Simulation summary

crystal & symmetry & case & method & result & experimental value \\
\hline
Li3InGa & R3m & - & PET-OMAD-S (machine-learned potential) & incompressibility 35 GPa & - \\
HfSn3Si2Ge2O16 & Pmm2 & - & GGA-PBE & me* 0.25 mₑ & - \\
Pb2SeTe & R-3m & - & HSE & theoretical lowest direct bandgap 0.879 eV & PbSe0.5Te0.5 (alloy, Fm-3m): band gap = 0.3 eV (300 K, optical gap) \\
TiCo6Ge6 & P6/mmm & - & LDA (VWN) & near-Fermi-level density of states (DOS, window half-width ≈ 0.4 eV) 0.778 states/eV per atom & - \\
Sc4S3Se3 & - & nanosheet & GGA-PBE & theoretical largest Eg near the Fermi energy 1.492 eV; theoretical energy gap between occupied and unoccupied states 1.492 eV & - \\
GaSb (gallium antimonide) & - & (1 1 0)-oriented surface, 6.6 Å thick film & GGA-PBEsol & ionization potential (IP) 4.55 eV & ionisation energy = 4.76 eV (single crystal, (110) face, photoelectric threshold) \\
GaAlSb2 & R3m & - & HSE06@PBE & theoretical largest Eg near the Fermi energy 1.164 eV; theoretical energy gap between occupied and unoccupied states 1.164 eV & - \\
ZnS (zinc sulphide) & - & (110)-oriented slab, film thickness ~10 Å & GGA-PBEsol & conduction band minimum below the vacuum level 3.64 eV & - \\
Ge3Si5 & Pm & neutral Si_i, supercell of 32 atoms & GGA-PBEsol & theoretical energy gap between occupied and unoccupied states 0.000 eV & - \\
Mo6SnS8 Chevrel phase & - & neutral H_i, 30-atom supercell, elemental reference states & GGA-PBE & E_form 0.50 eV & - \\
MgZnO2 & P3m1 & Cl substituting for O (next to 3 Mg and 1 Zn), 1 in 18 & GGA-PBE & theoretical largest Eg near the Fermi energy 1.563 eV; theoretical energy gap between occupied and unoccupied states 0.000 eV & Mg0.5Zn0.5O (alloy): band gap = 4.5 eV (film, metastable solid solution) \\
Ta2Si3C5 & R3m & - & PET-OMAD-S (machine-learned potential) & single-crystal elastic constant C44 58.33 GPa; ν (Hill average) 0.300 & - \\